Formula, Space group, Case, experimental value, Functional, Result
trigonal PtCo4Ni3, P3m1, -, -, HSE06, calculated band gap 0.00 eV
Al4GaAs5, I-4, -, -, PET-MAD-S 1.6 (machine-learned potential), formation energy -0.58 eV/atom
orthorhombic GeSiC3, Imm2, at 7.5 GPa, -, rMS-RPBEl, density of states within about 0.2 eV of the Fermi level 0.072 states/eV per atom
cubic NbPt3, Pm-3m, -0.75% uniaxial strain along [001], unstrained NbPt3 (P21/m): volume = 15.35 Å³/atom (diffraction), PBEsol, volume 15.4 Å³/atom
chalcopyrite LiInTe2, -, -, -, LDA, electron effective mass 0.19 m_e
cubic PtCo3, Pm-3m, -2.4% biaxial strain in the (110) plane, -, MEAM (force field), "energy relative to the unstrained cell 18.19 meV/atom; mean in-plane stress, positive in tension -10.79 GPa"
W2C, P-31m, -, "W2C (orthorhombic, Pbcn): band gap = 0 eV (metallic, no gap)", HSE06, calculated band gap 0.00 eV
hexagonal GeC, P63/mmc, "-3.6% uniaxial strain along [0001], other dimensions held", -, r2SCAN+rVV10, lowest optical phonon at the zone centre (negative if imaginary) 52.89 cm⁻¹